Simulation summary

MACE-MPA-0 (machine-learned potential) run on ordered RhAl0.5In0.5 (space group P-3m1), 3 + 3 superlattice finished: heat of formation = -0.73 eV atom⁻¹
DFT-PBEsol run on Os2Y (space group Fd-3m) finished: heat of formation = -0.23 eV atom⁻¹ [experiment: Os2Y (P63/mmc): formation enthalpy -74.4 kJ/mol (powder, direct synthesis calorimetry at 1473 K)]
DFT (LDA) run on CrMg2MoN4 (space group P-3m1), 2 + 2 superlattice (remark: doubtful: it includes the strain energy of another functional's geometry) finished: heat of formation = -1.18 eV atom⁻¹
WC run on S4SrY2 (space group P2/m) (remark: doubtful: it includes the strain energy of another functional's geometry) finished: heat of formation = -2.16 eV atom⁻¹
DFT-r2SCAN run on AuHfIn (space group F-43m) finished: heat of formation = -0.52 eV atom⁻¹
DFT-HSE06 run on sodium germanate (space group Cmc2_1) finished: heat of formation = -1.88 eV atom⁻¹
MS-B86bl run on As2Mg2PSbSn2 (space group P1), 2 + 2 superlattice (remark: doubtful: it includes the strain energy of another functional's geometry) finished: heat of formation = -0.26 eV atom⁻¹
DFT-PBEsol run on lanthanum fluorosulfide (space group P4/nmm) finished: heat of formation = -3.16 eV atom⁻¹
DFT-r2SCAN run on MnNi3Pd4 (space group I4/mmm) (remark: doubtful: it includes the strain energy of another functional's geometry) finished: heat of formation = -0.12 eV atom⁻¹
DFT-HSE06 run on ordered InSe0.5S0.5 (space group P2/m), 1 + 1 superlattice (remark: doubtful: it includes the strain energy of another functional's geometry) finished: heat of formation = -0.59 eV atom⁻¹
SevenNet-l3i5 (machine-learned potential) run on Ta5Nb5Mn2 (space group Pmmm), 1 + 1 superlattice finished: heat of formation = 0.03 eV atom⁻¹
PET-OMat-S (machine-learned potential) run on Cr2As (space group Fm-3m) (remark: not the ground state) finished: heat of formation = 0.24 eV atom⁻¹
DFT-PBEsol run on D022 NbPd3 (space group I4/mmm) finished: heat of formation = -0.47 eV atom⁻¹
DFT-PBEsol run on Ag2B (space group P63/mmc) finished: heat of formation = 0.70 eV atom⁻¹
PET-OMat-S (machine-learned potential) run on Ge2MnNd2Re (space group P-4m2), 1 + 1 superlattice finished: heat of formation = -0.42 eV atom⁻¹
optB88-vdW run on B19′ NiTi (remark: doubtful: it includes the strain energy of another functional's geometry) finished: heat of formation = -0.44 eV atom⁻¹ [experiment: NiTi (B2, Pm-3m): formation enthalpy -67.7 kJ/mol (298.15 K, calorimetry)]
DFT-PBEsol run on CaLaCu2Si2Ge2 (space group Cm), 2 + 2 superlattice finished: heat of formation = -0.56 eV atom⁻¹
MACE-MPA-0 (machine-learned potential) run on Sc3TiNiPt (space group Pmma), 2 + 2 superlattice finished: heat of formation = -0.53 eV atom⁻¹
DFT-r2SCAN run on ScAgCuGa (space group F-43m) finished: heat of formation = -0.31 eV atom⁻¹
DFT-r2SCAN run on dinickel boride (space group I4/mcm) finished: heat of formation = -0.29 eV atom⁻¹ [experiment: formation enthalpy -0.22 eV/atom (tetragonal, 298 K)]
DFT-HSE06 run on Eu2GeSi3Zn4 (space group Amm2) finished: heat of formation = -0.37 eV atom⁻¹
SCAN run on AgAuAl2 (space group Pm), 1 + 1 superlattice (remark: doubtful: it includes the strain energy of another functional's geometry) finished: heat of formation = -0.37 eV atom⁻¹
DFT-r2SCAN run on silver indium selenide (space group R-3m) finished: heat of formation = -0.47 eV atom⁻¹ [experiment: AgInSe2 (I-42d): formation enthalpy -241.8 kJ/mol]
DFT-r2SCAN run on molybdenum phosphide (space group P6_3/mmc) finished: heat of formation = -0.65 eV atom⁻¹